When the (100) surface of W3GeSi5 (space group Fmm2) (6.8 Å film) is calculated with DFT-PBEsol, the calculated band gap is 0.00 eV.
When lithium hexafluorohafnate(10-10) surface (space group P-31m) (slab thickness = 12.9 Å) is calculated with DFT-PBEsol (remark: doubtful), the calculated band gap is 7.60 eV.
We ran hybrid DFT (HSE06) on TaNbN2 (space group Pc) and found that its calculated band gap is 0.95 eV.
When tetragonal strontium titanium oxide (space group I4/mcm) is calculated with DFT (LDA), the calculated band gap is 2.00 eV. Experimentally, it has a band gap of 3.25 eV (perovskite, single crystal, 8 K, time-gated photoluminescence).
When CoPtGeSi(100) surface (space group P2_1) (slab thickness = 9.6 Å) is calculated with optB86b-vdW, the calculated band gap is 0.00 eV.
When a two-dimensional crystal of PtSeTe (space group P3m1) (2-layer) is calculated with DFT (r2SCAN), the calculated band gap is 0.00 eV.
When chalcopyrite CuBS2(110) surface (slab thickness = 5.3 Å) is calculated with DFT-PBE, the calculated band gap is 1.12 eV. In the lab, bulk CuBS2 (I-42d) shows a band gap of 3.61 eV (powder, UV-Vis diffuse reflectance).
We ran DFT-PBEsol on the (11-20) surface of Cd2PI (space group P3m1) (10.9 Å film) and found that its calculated band gap is 0.98 eV.
When the (100) surface of Ga5P4Sb (space group I-4m2) (7.9 Å film) is calculated with DFT-PBEsol, the calculated band gap is 0.47 eV.
We ran PBE+D3(BJ) on FePSe3 (space group R-3) (remark: doubtful) and found that its calculated band gap is 0.00 eV. Measurements on FePSe3 (rhombohedral, R-3) find an optical gap of 1.3 eV.
When bismuth antimonide(11-20) surface (space group R3m) (slab thickness = 4.4 Å) is calculated with PBE+D3(BJ), the calculated band gap is 0.00 eV.
We ran hybrid DFT (HSE06) on a sheet of BP (space group P63/mmc) (1 layer) and found that its calculated band gap is 1.36 eV. Measurements on bulk BP (adamantine, F-43m) find a band gap of 2.0 eV (300 K).
When a two-dimensional crystal of WSTe (space group R3m) (2-layer) is calculated with PBE+D3(BJ), the calculated band gap is 0.19 eV.
When Cd2Zn3S4Se (space group R3m) is calculated with hybrid DFT (HSE06), the calculated band gap is 2.42 eV.
We ran PBE+D3(BJ) on a two-dimensional crystal of In2SeS (space group R3m) (2-layer) and found that its calculated band gap is 1.20 eV.
We ran HSE06@PBE on GaAlN2(11-20) surface (space group P3m1) (slab thickness = 6.3 Å) and found that its calculated band gap is 3.41 eV.
We ran HSE06@PBE on a two-dimensional crystal of MoW3Se8 and found that its calculated band gap is 2.07 eV.
We ran PW91 on ScLuO3 (space group C2/m) and found that its calculated band gap is 3.81 eV.
We ran PBE+D4 on Ga2AlSb3(100) surface (space group I-4m2) (slab thickness = 8.8 Å) and found that its calculated band gap is 0.69 eV.
We ran PBE0 on InScAl2O6(010) surface (space group P2_1/c) (slab thickness = 5.1 Å) and found that its calculated band gap is 4.51 eV.
We ran HSE06@PBE on a sheet of HfZrS4 (space group C2/m) (2 layers) and found that its calculated band gap is 2.15 eV.
We ran DFT-PBE on rubidium hexafluorostannate(10-10) surface (space group P-3m1) (slab thickness = 21.4 Å) and found that its calculated band gap is 5.11 eV.
We ran DFT-PBEsol on CGeSi4 (space group Imm2) and found that its calculated band gap is 0.00 eV.
When Nb3WS3Se4Te (space group Cm) is calculated with r²SCAN+rVV10, the calculated band gap is 0.00 eV.